Compound; Symmetry; System; observed; Theory; Remark; Result
WMoO6; -; sheet, +1.5% biaxial strain in its plane; -; GGA-PBEsol; -; computed smallest direct gap 2.372 eV
trigonal Sn3STe2; P-3m1; P-3m1-type order, 17% pairs of dissimilar atoms; -; GGA-PBE; -; "density 5.931 g/cm³; mean distance to the nearest neighbour 3.089 Å; lattice constant a 4.400 Å; lattice constant c 21.49 Å"
rhombohedral NbKO3; -; under biaxial strain of -1% in the (0001) plane; unstrained NbKO3 (P4mm): volume = 12.98 Å³/atom (diffraction); CHGNet 0.3.0 (machine-learned potential); -; volume 13.5 Å³ per atom
hexagonal Na6CS; P-6m2; -; -; r2SCAN meta-GGA; -; density of states within about 0.2 eV of the Fermi level 0.177 states/eV per atom
hexagonal GaTlSSe; P-6m2; -; -; rVV10; -; lowest optical phonon at the zone centre (negative if imaginary) 17.70 cm⁻¹
orthorhombic CdSn5O6; Pmm2; -; -; optB88-vdW; -; density of states within about 0.4 eV of the Fermi level 0.128 states/eV per atom
orthorhombic Al2FeLa3O9; Cmmm; -; -; GGA-PBEsol; -; formation energy -3.11 eV per atom
scheelite-type HfSiO4; I41/a; -; HfSiO4 (I41/amd): volume = 10.73 Å³/atom (diffraction); CHGNet 0.3.0 (machine-learned potential); -; volume 9.9 Å³ per atom
orthorhombic Sc2TaMg; Pmm2; 8 GPa; -; PET-OMat-S (machine-learned potential); -; volume 19.5 Å³ per atom
Mg3ZnO4; Imm2; -; -; GGA-PBE; -; longest distance from Mg to its first shell of neighbours 2.155 Å
monoclinic Ni2Pt3Fe; P2/m; under biaxial strain of -1.6% in the (001) plane; -; PET-OMat-S (machine-learned potential); -; "energy relative to the unstrained cell 9.728 meV/atom; mean in-plane stress, positive in tension -7.506 GPa"
hexagonal TiAlGeN; P-6m2; -; -; rev-vdW-DF2; -; volume 16.4 Å³ per atom
rhombohedral CuAgBr2; R3m; under uniaxial strain of +2.25% in the [0001] direction; -; GGA-PBE; -; volume 27.1 Å³ per atom
monoclinic Y2LuLaO6; Pm; under uniaxial strain of -2% in the [010] direction; -; WC; doubtful; hole mass (harmonic mean over directions) 1.062 m_e
TaS2; -; nanosheet, +1% in-plane biaxial strain; -; GGA-PBE; -; lowest optical phonon at the zone centre (negative if imaginary) 212.9 cm⁻¹
Sn2CO6; C222; -; -; GGA-PBE; -; formation energy -1.00 eV per atom
monoclinic CoTi3Si4; Pm; -; -; GGA-PBEsol; -; density of states within about 0.2 eV of the Fermi level 0.583 states/eV per atom
monoclinic Mo4SeTe7; Pm; -; -; vdW-DF-C09; -; hole mass (harmonic mean over directions) 1.794 m_e
elpasolite Cs2LiLaBr6; Fm-3m; -; -; GGA-PBE; -; computed band gap 3.83 eV
hexagonal Ni6LiAsP3; P-6m2; -; -; GGA-PBE; -; "lattice constant a 6.744 Å; lattice constant c 3.413 Å"
monoclinic Ga2ScYN4; Cm; cell parameters taken from YScAl2N4; -; r2SCAN meta-GGA; -; computed smallest direct gap 1.910 eV
monoclinic Zn3Cd3S5Se; Cm; -; -; GGA-PBEsol; -; mean electron effective mass 0.13 electron masses
orthorhombic HfSi2O6; C222; +2.4% shear, axes [100] and [001]; -; GGA-PBE; -; "energy relative to the unstrained cell 0.509 meV/atom; shear stress 0.402 GPa"
tetragonal TiNiLa2O6; P4/mmm; 6 GPa; -; GGA-PBE; -; computed band gap 0.00 eV